Computed values

Crystal; Symmetry; Case; lab value; Theory; Remark; Bulk modulus [GPa]
Ru₄CoAl₅; #123; -; -; MACE-MPA-0 (machine-learned potential); -; 189
Pd₄In₃Sn₃; #156; -; -; PET-OMat-S (machine-learned potential); -; 77
W4IrRh3; Fmm2; -; -; PET-OMat-S (machine-learned potential); -; 285
Mg₂La₂Sb₂P; #139; -; -; DFT (PBEsol); -; 57
AuCo5Sn6; P-3m1; -; -; PET-OMat-S (machine-learned potential); -; 99
Mn2CoPt2Ni3; Amm2; -; -; PET-OMat-S (machine-learned potential); -; 155
Mn₆NiAl; #200; -; -; PET-OMat-S (machine-learned potential); -; 167
TaMoAuAl₅; #25; -; -; PET-MAD-S 1.6 (machine-learned potential); -; 140
CdHg₃S₄; #215; at the lattice parameters of MgHg₃S₄; -; MACE-MPA-0 (machine-learned potential); -; 58
Sc₂MnCuC; #123; -; -; DFT-LDA; "not the ground state; doubtful"; 146
CrTi₂HfN₄; #160; -; -; MACE-MPA-0 (machine-learned potential); -; 248
Ge₉Si; #82; -; -; PET-OMAD-S (machine-learned potential); -; 67
MnFe2PdCo2; P4mm; -; -; r2SCAN meta-GGA; -; 172
RuPt4Ni3; I4/mmm; -; -; r2SCAN meta-GGA; -; 221
β-cristobalite silica; #122; -; SiO2 (rutile type, P42/mnm): bulk modulus = 313 GPa (single crystal, single-crystal XRD compression); MACE-MPA-0 (machine-learned potential); -; 25
Mg3MnO4; Cmmm; -; -; rigid-ion Morse (force field); -; 157
Zr3TaNb8; R3m; -; -; SevenNet-0 (machine-learned potential); -; 132
ZnNi3S4; P-43m; -; -; MACE-MPA-0 (machine-learned potential); -; 38
Mg₂Pb₃S₃Se₂; #166; -; -; PET-OMat-S (machine-learned potential); -; 55
Li₄CaBi₂; #166; -; -; PET-MAD-S 1.6 (machine-learned potential); -; 29
RuCuC₅N₆O; #107; -; -; PET-OMat-S (machine-learned potential); -; 36
Sr4Hf3O10; I4/mmm; -; -; MACE-MPA-0 (machine-learned potential); -; 144
InGa₃Sb₂As₂; #156; -; -; PET-OMAD-S (machine-learned potential); -; 50
LaYAsSb; R3m; -; -; MACE-MPA-0 (machine-learned potential); -; 60
Pb₂GeTe₃; #71; -; -; PET-MAD-S 1.6 (machine-learned potential); -; 40
TiNb₂WC₄; #160; -; -; PET-OMAD-S (machine-learned potential); -; 284
Ca₂Ti₂O₅; #123; -; -; r2SCAN meta-GGA; -; 156
Sc5As4S; I4/mmm; -; -; DFT (PBEsol); -; 95
Co₂PdSi₂; #127; -; -; MACE-MPA-0 (machine-learned potential); -; 197
BaRu₃Cu₂; #191; -; -; HSEsol; -; 154
Cs₅KSb₂; #187; -; -; SevenNet-0 (machine-learned potential); -; 10
Sn₂Hg₂SeTe₃; #166; -; -; PET-MAD-S 1.6 (machine-learned potential); -; 45